Formula  Space group  Case  Functional  Remark  Result  observed
orthorhombic TiIr₂NbO₈  Cmmm  -  PBE  -  calculated density 8.057 g/cm³; average distance from each atom to its closest neighbor 2.004 Å; unit cell dimension a 6.556 Å; lattice parameter b 6.567 Å; c-axis length 6.253 Å; mean Ir-site bond distance (CN = 6) 2.020 Å  -
HfAlTaN3  P3m1  -  LDA  -  heat of formation -1.62 eV/atom  -
rhombohedral InAlPAs  R3m  -  r²SCAN  -  theoretical Eg^dir 1.305 eV  -
rhombohedral La₂ScFeO₆  R-3  P = 5 GPa  mBJ  -  magnetic moment per atom 0.10 Bohr magnetons per atom  -
Y2FeAlO6  Fm-3m  at 5 GPa  PBE  -  magnetic moment per atom 0.10 Bohr magnetons per atom  -
trigonal GeSSe  P3m1  -  PET-MAD-S 1.6+D3(BJ) (machine-learned potential)  -  elastic constant C44 8.55 GPa  -
trigonal CSi₃  P3m1  applied [0001]–[1-100] shear of +5.4%  PBEsol  -  average distance from each atom to its closest neighbor 2.016 Å; smallest first-neighbour distance of carbon 1.913 Å; distance from C to its farthest first-shell neighbor 2.025 Å  -
rock-salt cesium iodide  -  under biaxial strain of +3% in the (001) plane, other dimensions fixed  GW (G0W0@PBE)  -  theoretical Eg^dir 5.838 eV  unstrained CsI (Pm-3m): band gap = 6.1 eV (300 K, Tl-activated scintillator)
orthorhombic CrPt₂Si₃  Pmc2₁  -  PBE  -  heat of formation -0.55 eV/atom  -
orthorhombic Fe₃CoNi  Fmm2  under biaxial strain of -3.6% in the (100) plane, other dimensions fixed  PBEsol  -  average distance from each atom to its closest neighbor 2.352 Å; smallest first-neighbour distance of cobalt 2.358 Å; distance from Co to its farthest first-shell neighbor 2.368 Å  -
calcite-type gallium borate  -  +2.4% equibiaxial strain in (0001)  HSE06@PBE  -  theoretical energy gap 5.54 eV  -
NiAs-type niobium monosulfide  -  under biaxial strain of +3% in the (0001) plane, other dimensions fixed  MS2  -  D(E) averaged from about 0.2 eV below to about 0.2 eV above EF 0.661 states/eV per atom; ⟨vF⟩ 5.520 10⁵ m/s; E_strain 30.38 meV per atom; mean biaxial stress (tension positive) 10.34 GPa  -
tetragonal Tl₂MnGeTe₄  I-42m  -1.2% equibiaxial strain in (001)  PBEsol  -  cell volume per atom 28.6 Å3/atom  unstrained Tl2MnGeTe4 (I-42m): volume = 30.70 Å³/atom (175 K, diffraction)
tetragonal NaAuTe  P4/nmm  -  r²SCAN  -  minimum optical phonon frequency ω_min at the Γ point (imaginary modes negative) -51.50 1/cm  -
orthorhombic TaTi₂Al₆  C222  -  r²SCAN  -  unit cell dimension a 5.025 Å; lattice parameter b 8.539 Å; c-axis length 6.965 Å; calculated density 4.873 g/cm³; average distance from each atom to its closest neighbor 2.707 Å  -
orthorhombic Ag₆AlBi  Pmm2  +0.75% [010] uniaxial strain  PBE  -  distance from Al to its farthest first-shell neighbor 3.293 Å  -
cubic strontium stannate  -  -  PET-MAD-S 1.6 (machine-learned potential)  -  G_Hill 102.0 GPa; VRH-averaged elastic modulus E 252.4 GPa; elastic constant C11 322.2 GPa; elastic constant C12 79.60 GPa; elastic constant C44 90.76 GPa  -
Sn₂ZrPtS₄Se₄  -  2D form  PBEsol  -  theoretical energy gap 0.59 eV  -
TaW3Si8  I4/mmm  -  PBE  -  minimum optical phonon frequency ω_min at the Γ point (imaginary modes negative) 138.1 1/cm  -
spinel Ni₃O₄  -  +3% equibiaxial strain in (001)  LDA  -  D(E) averaged from about 0.4 eV below to about 0.4 eV above EF 0.635 states/eV per atom; E_strain 11.59 meV per atom; mean biaxial stress (tension positive) 6.399 GPa  -
monoclinic PtIrSi₂  Pm  lattice parameters set to PtNiSi₂ values  PBEsol  -  D(E) averaged from about 0.4 eV below to about 0.4 eV above EF 0.159 states/eV per atom  -
tetragonal KBaInP₂  P-4m2  -  PBEsol  -  heat of formation -0.27 eV/atom  -
Hf2Nb3CN4  Cm  +3% shear strain between [001] and [010]  PET-MAD-S 1.6 (machine-learned potential)  -  E_strain 5.968 meV per atom; shear stress τ 5.543 GPa  -
KInF4  I-4m2  on the lattice of KGaF4  PBE  -  theoretical energy gap 4.03 eV  -
monoclinic Ga₃AlN₄  Pm  +2.4% [010] uniaxial strain  r²SCAN  -  theoretical energy gap 2.91 eV  Ga3AlN4 (alloy, P63mc): band gap = 3.95 eV (film, 106 nm, 300 K, spectroscopic ellipsometry)
trigonal Zr₃Mo₃C₂N₄  P3m1  -  PBE  -  heat of formation -0.65 eV/atom  -
MgZnSc4O8  F-43m  -  MACE-MPA-0 (machine-learned potential)  -  bulk modulus B0 149 GPa  -
trigonal Mg₂SSe  P3m1  -  PBEsol  -  cell volume per atom 24.3 Å3/atom  -
PtFe  I41/amd  -  PBEsol  -  calculated density 15.49 g/cm³; average distance from each atom to its closest neighbor 2.646 Å; unit cell dimension a 3.742 Å; c-axis length 7.680 Å; mean Pt-site bond distance (CN = 12) 2.669 Å  PtFe (tetraferroplatinum, tetragonal, P4/mmm): density = 15.16 g/cm³
orthorhombic Ni₃Cu₃Sn₂  Amm2  -  LDA  -  theoretical energy gap 0.00 eV  -
orthorhombic CdCuO₂  Pmc2₁  -  PBE  -  max. atomic spin moment ms 0.661 μ_B  -
rhombohedral K₄PBr  R-3m  -  PBEsol  doubtful  D(E) averaged from about 0.2 eV below to about 0.2 eV above EF 0.128 states/eV per atom  -